DFT results

When a sheet of Hf2Zr2Se5S3 is calculated with HSE06@PBE, the CBM depth below vacuum is 4.73 eV. We ran PBEsol on the (11-20) surface of Cd2SSe (R3m) (6.3 Å film) and found that its avg. NN distance rNN is 2.507 Å, its film thickness t from the outermost nuclear positions is 4.678 Å and its separation of the closest pair of atoms is 2.454 Å. When the (110) surface of hafnon (HfO4Si) (film thickness 4.7 Å) is calculated with HSE06@PBE, the calculated band gap is 5.70 eV. Measurements on bulk HfO4Si (amorphous) find a band gap of 6.0 eV. When a (110) film of Co2Pd (approximately 7 Å thick, {100} in cubic notation) is calculated with rVV10, the magnetization M is 1.29 μB per atom. We ran PBE on a Sn(Nb) center in NbO5Ta (P1) (sublattice concentration 1/4) and found that its ΔE_sub is 5.85 eV. When GaLiO2 (P41212) is calculated with PBEsol, the calculated smallest valence-to-conduction band gap at the same k-point is 3.287 eV. When GaLiO2 (Pna21) is measured, the band gap is 5.6 eV (powder, optical band gap). When a neutral Al vacancy (next to 2 Cl and 4 Se) in Al2Se2ClBr (Pmm2) (under -1.2% of biaxial strain in the (001) plane (on the ordered crystal's own axes), 24-atom cell) is calculated with PBE+D3(BJ), the total magnetization of the cell is 1 μB and the maximum spin magnetic moment on a single atom is 0.181 μB. We ran r2SCAN on a neutral V(B) center (site 2 of 2) in B2NbTi (Amm2) (simulation box of 28 atoms) (remark: doubtful: the average over energy may be far from the value at the Fermi level itself, and can even change the other way) and found that its DOS within ~0.4 eV of EF is 0.421 states/eV per atom. When a neutral P vacancy (next to 1 Al and 3 In) in CuPt-ordered InAlP2 (R3m) (28-atom cell, from the pure elements) is calculated with revTPSS (remark: doubtful: it includes the strain energy of another functional's geometry), the defect formation enthalpy ΔHf is 2.27 eV. We ran SevenNet-0 (machine-learned potential) on ordered Mg0.25Cd0.75O (P3m1) and found that its V/N is 15.8 A^3/atom. When a sheet of InS (P63/mmc) (3 ML) is calculated with r2SCAN, the CBM depth below vacuum is 4.59 eV. When Sb substituting for Te in 1T-ZrTe2 (P-3m1) (1 in 18) is calculated with PBE+D3(BJ), the DOS within ~0.4 eV of EF is 0.371 states/eV per atom. We ran HSE06@PBE on a sheet of Hf2SSe5Zr (Cm) (1L) and found that its CBM depth below vacuum is 4.61 eV. We ran MACE-MPA-0+D3(BJ) (machine-learned potential) on ordered Mg0.5Cd0.5In2O4 (F-43m) and found that its G_VRH is 49.62 GPa, its E_Hill is 132.3 GPa, its C11 is 176.5 GPa, its C12 is 109.5 GPa and its C44 is 64.55 GPa. When a sheet of CdCl4Ni (C2/m) (1L) is calculated with rVV10, the CBM depth below vacuum is 5.81 eV. We ran r2SCAN on a neutral V(Ru) center (next to 8 Al, 1 Pt and 5 Ru) in Al5NiPt2Ru2 (P4mm) (simulation box of 40 atoms) and found that its DOS within ~0.4 eV of EF is 0.345 states/eV per atom.